Computed values

Task: estimate the r2SCAN result for Hf<sub>3</sub>TiCN<sub>3</sub> [P4mm].
Answer: cell length a 3.179 Å, lattice constant c 8.966 Å, crystallographic density D<sub>x</sub> 11.68 g cm⁻³, mean NN distance 2.181 Å, minimum first-shell coordination distance d<sub>min</sub> of C 2.152 Å and longest C bond length in the first coordination shell 2.249 Å

Task: estimate the PBEsol result for iron tetraboride [Pnnm] (at 2.5 GPa).
Answer: cell length a 4.462 Å, lattice parameter b 5.266 Å, lattice constant c 2.983 Å, crystallographic density D<sub>x</sub> 4.695 g cm⁻³, mean NN distance 1.757 Å and minimum first-shell coordination distance d<sub>min</sub> of Fe 1.989 Å
In the lab, FeB4 (orthorhombic Pnnm) shows a = 4.579, b = 5.298, c = 2.999 Å (single crystal X-ray diffraction, on the paper's own axes).